{"compound": "BCT-OZn", "system": "+3% biaxial strain in the (001) plane, other dimensions held", "experiment": "unstrained OZn (wurtzite, P63mc): band gap = 3.4 eV (300 K)", "method": "HSE06@PBE", "calculated smallest valence-to-conduction band gap at the same k-point [eV]": 2.418}
{"compound": "CdTe5", "space_group": "Pmna", "method": "GGA-PBEsol", "heat of formation [eV/atom]": 0.08}
{"compound": "Cu3Ni3Sn2", "space_group": "Pmm2", "method": "PET-OMat-S (machine-learned potential)", "cell volume per atom [A^3/atom]": 13.6}
{"compound": "Br10ClIRb12", "space_group": "C2/m", "system": "at 3 GPa", "method": "r2SCAN meta-GGA", "remark": "doubtful", "harmonic mean of the directional hole effective masses [mₑ]": 1.142}
{"compound": "BiLi2NbO6", "space_group": "R3", "system": "-1.5% biaxial strain in the (0001) plane", "method": "PET-MAD-S 1.6+D3(BJ) (machine-learned potential)", "strain energy per atom [meV per atom]": 4.484, "mean in-plane stress (negative in compression) [GPa]": -4.222}
{"compound": "ScPb2NbO6", "space_group": "Pmm2", "system": "-4.5% biaxial strain in the (010) plane", "method": "r2SCAN meta-GGA", "harmonic mean of the directional hole effective masses [mₑ]": 0.504}
{"compound": "Cu6ZnGe", "space_group": "P-6m2", "method": "PET-OMAD-S (machine-learned potential)", "cell volume per atom [A^3/atom]": 12.0}
{"compound": "H3O3Y", "space_group": "P63", "method": "GGA-PBEsol", "static dielectric constant ε0": 16.6}
{"compound": "HfO8Si2Sn", "space_group": "I-4m2", "method": "r2SCAN meta-GGA", "remark": "doubtful: it includes the strain energy of another functional's geometry", "heat of formation [eV/atom]": -2.94}
{"compound": "Zr2Pt3S2Se8", "space_group": "P-3m1", "system": "+3.6% uniaxial strain along [11-20]", "method": "PBE+D3(BJ)", "avg. transverse strain εT [%]": -1.116}
{"compound": "body-centered cubic K", "experiment": "density = 862 kg/m³ (cubic, 298 K)", "method": "GGA-PBEsol", "calculated density [g/cm3]": 0.919}
{"compound": "Al3Ge2", "space_group": "P4/mbm", "method": "r2SCAN meta-GGA", "remark": "doubtful", "average DOS within approximately ±0.2 eV of the Fermi level [states/eV per atom]": 0.319}
{"compound": "ordered HfS1.5Se0.5", "system": "ultrathin sheet, +3% uniaxial strain in its plane, at right angles to a shortest lattice vector", "method": "GGA-PBE", "strain energy per atom [meV per atom]": 7.692, "σ2D (uniaxial, tensile positive) [N/m]": 2.133}
{"compound": "EuIn2Si2", "space_group": "P4mm", "system": "-2.4% uniaxial strain along [001]", "method": "GGA-PBEsol", "maximum spin magnetic moment on a single atom [μ_B]": 6.550, "strain energy per atom [meV per atom]": 3.088, "σ (uniaxial, tension positive) [GPa]": -1.332}
{"compound": "In5As3Sb2", "space_group": "R3m", "method": "GGA-PBE", "calculated density [g/cm3]": 5.351, "mean nearest-neighbour (NN) spacing [Å]": 2.716, "a-axis lattice constant [Å]": 4.505, "c-axis lattice parameter [Å]": 55.21, "average of the 4 shortest interatomic distances from the In site [Å]": 2.761}
{"compound": "wurtzite InSb", "space_group": "P63mc", "experiment": "InSb (zincblende, F-43m): bulk modulus = 47.4 GPa", "method": "revPBE", "bulk elastic modulus [GPa]": 34}
{"compound": "SnS2O6", "space_group": "Pa-3", "system": "on the lattice of SnSe2O6", "method": "HSE06@PBE", "calculated smallest valence-to-conduction band gap at the same k-point [eV]": 3.240}
{"compound": "Pb3Se4Sn", "space_group": "Cmmm", "method": "DFT-LDA", "bulk elastic modulus [GPa]": 59}
{"compound": "GaIn2Sb3", "space_group": "P-3m1", "method": "GGA-PBE", "cell volume per atom [A^3/atom]": 27.4}
{"compound": "thortveitite-type Mg2As2O7", "space_group": "C2/m", "system": "+1.5% biaxial strain in the (010) plane", "method": "PET-OMat-S (machine-learned potential)", "lowest q = 0 optical phonon frequency ν_opt (minus sign if imaginary) [cm^-1]": -79.98}
{"compound": "CuSbTe2", "space_group": "Pnma", "method": "r2SCAN meta-GGA", "remark": "doubtful: it includes the strain energy of another functional's geometry", "heat of formation [eV/atom]": -0.09}
{"compound": "S5TeZn6", "space_group": "Cm", "system": "+1% uniaxial strain along [100]", "method": "Stillinger-Weber (force field)", "cell volume per atom [A^3/atom]": 21.5}
{"compound": "CdSb", "space_group": "P4/mmm", "experiment": "CdSb (Pbca): volume = 28.46 Å³/atom (diffraction)", "method": "GGA-PBEsol", "cell volume per atom [A^3/atom]": 26.7}
{"compound": "CdZnTe2", "space_group": "P3m1", "method": "GGA-PBE", "harmonic mean of the directional hole effective masses [mₑ]": 0.205}
{"compound": "wurtzite CdSe", "space_group": "P63mc", "experiment": "volume = 28.05 Å³/atom (diffraction)", "method": "r2SCAN meta-GGA", "cell volume per atom [A^3/atom]": 28.9}
{"compound": "ordered Hf0.25Zr0.5Ti0.25O2", "space_group": "C222", "system": "-2% biaxial strain in the (001) plane", "method": "GGA-PBEsol", "calculated smallest valence-to-conduction band gap at the same k-point [eV]": 2.964}
{"compound": "Co2Ni3Si10", "space_group": "R-3m", "method": "GGA-PBE", "average DOS within approximately ±0.4 eV of the Fermi level [states/eV per atom]": 0.216}
{"compound": "Sb7V3", "space_group": "Im-3m", "method": "SevenNet-0 (machine-learned potential)", "lowest q = 0 optical phonon frequency ν_opt (minus sign if imaginary) [cm^-1]": 36.80}
{"compound": "Al2CHf4N", "space_group": "P-3m1", "method": "PET-OMat-S (machine-learned potential)", "Voigt–Reuss–Hill shear modulus [GPa]": 94.49, "Young's modulus (Voigt–Reuss–Hill average) [GPa]": 231.9, "second-order elastic constant C11 [GPa]": 264.1, "second-order elastic constant C12 [GPa]": 66.81, "second-order elastic constant C13 [GPa]": 90.93, "second-order elastic constant C33 [GPa]": 249.1}
{"compound": "ordered GeS0.5Se1.5", "space_group": "P-3m1", "method": "DFT-LDA", "average DOS within approximately ±0.4 eV of the Fermi level [states/eV per atom]": 0.291}
{"compound": "cotunnite-type BaH2", "system": "+2.4% uniaxial strain along [100], other dimensions held", "method": "HSE06@PBE", "calculated smallest valence-to-conduction band gap at the same k-point [eV]": 4.430}
{"compound": "CuAu-I Al0.5Ga0.5As", "method": "GGA-PBE", "remark": "doubtful", "mean electronic dielectric constant ε∞": 12.04}